Simulation summary

DFT-HSE06 gives Sc$_{\mathrm{i}}^{0}$ in Y$_{3}$ScO [No. 221] (calculated in a cell of 35 atoms) a density of states within about 0.4 eV of the Fermi energy of 0.842 states/eV per atom.
WC gives VW$_{3}$O$_{8}$ [No. 71] (remark: doubtful: it includes the strain energy of another functional's geometry) an enthalpy of formation of -2.18 eV atom⁻¹.
DFT-PBEsol predicts that H$_{\mathrm{i}}^{0}$ in Ca$_{2}$Ir$_{2}$GaSi [No. 99] (calculated in a cell of 24 atoms) has a density of states within about 0.4 eV of the Fermi energy of 0.369 states/eV per atom.
HSE12s gives the Cr$_{4}$Ru(100) surface [No. 87] (slab thickness = 6.4 Å) an E$_{vac}$ − E$_{F}$ of 4.34 eV.
DFT (LDA) gives Ti$_{3}$VN$_{4}$ [No. 221] (remark: doubtful) a V/N of 8.9 Å3/atom.
GAM gives the ordered Mg$_{0.25}$Zn$_{0.75}$Te(11$\bar{2}$0) surface [No. 156] (slab thickness = 10.8 Å) a calculated smallest direct gap of 1.992 eV. In experiments on bulk Mg0.25Zn0.75Te (alloy, F-43m), the band gap is 2.4 eV (UV-vis-NIR transmittance).
DFT-PBEsol predicts that Ta$_{\mathrm{Hf}}$ (site 1 of 2) in Hf$_{3}$FePt$_{12}$ [No. 123] (substitution level 1/6) has a density of states within about 0.4 eV of the Fermi energy of 0.484 states/eV per atom, a spin polarization near E$_{F}$ of -39.39 %, a total spin moment per cell of 9.662 μB and a largest local magnetic moment (spin contribution) of 3.471 μB.
DFT-PBEsol gives Ta$_{4}$Co$_{7}$IrAl$_{4}$ [No. 38] (middle pair) a density of states within about 0.4 eV of the Fermi energy of 0.626 states/eV per atom, a spin polarization near E$_{F}$ of -13.78 %, a total spin moment per cell of 14.13 μB, a largest local magnetic moment (spin contribution) of 1.096 μB and an E$_{int}$ of the pair (< 0 for attraction) of -0.021 eV.
DFT-r2SCAN gives Fe$_{\mathrm{Zn}}$ in perovskite ZnGeO$_{3}$ [No. 62] (substitution level 1/8) a lattice parameter a of 5.084 Å, a b lattice parameter of 7.307 Å, a length of lattice vector c of 5.002 Å, an average bond length at the dopant site (4 nearest neighbors) of 2.099 Å and a volumetric strain based on volume per atom of 0.321 %.
DFT (LDA) predicts that the MgCd$_{3}$STe$_{3}$(11$\bar{2}$0) surface [No. 156] (slab thickness = 4.5 Å) (remark: doubtful: it includes the strain energy of another functional's geometry) has a surface energy of 0.37 J/m2.
WC gives a (010) slab of Au$_{2}$Zn$_{2}$Al (≈14-Å-thick layer, indices in the ordered crystal's lattice basis) an E$_{vac}$ − E$_{F}$ of 4.29 eV.
optB86b-vdW predicts that Ti$_{4}$Pt$_{3}$ [No. 148] has a density of states within about 0.4 eV of the Fermi energy of 1.058 states/eV per atom.
DFT-PBEsol gives B$_{\mathrm{i}}^{0}$ in Al$_{2}$BAs$_{3}$ [No. 44] (30-atom supercell, elemental reference states) a formation energy E$_{f}$ of 2.16 eV.
BEEF-vdW predicts that the NiAgSe$_{3}$(010) surface [No. 12] (slab thickness = 5.8 Å) has a density of states within about 0.2 eV of the Fermi energy of 0.337 states/eV per atom.
DFT-r2SCAN predicts that Cd$_{\mathrm{Ag}}$ (site 1 of 2) in Rb$_{2}$Ag$_{2}$GeS$_{4}$ [No. 15] (substitution level 1/8) has a lattice parameter a of 7.578 Å, a b lattice parameter of 22.66 Å, a length of lattice vector c of 6.225 Å, an average bond length at the dopant site (2 nearest neighbors) of 2.469 Å and a volumetric strain based on volume per atom of 0.395 %.
DFT-r2SCAN predicts that S$_{\mathrm{i}}^{0}$ in CaLa$_{5}$S$_{8}$ [No. 82] (28-atom supercell, elemental reference states) has a formation energy E$_{f}$ of 0.38 eV.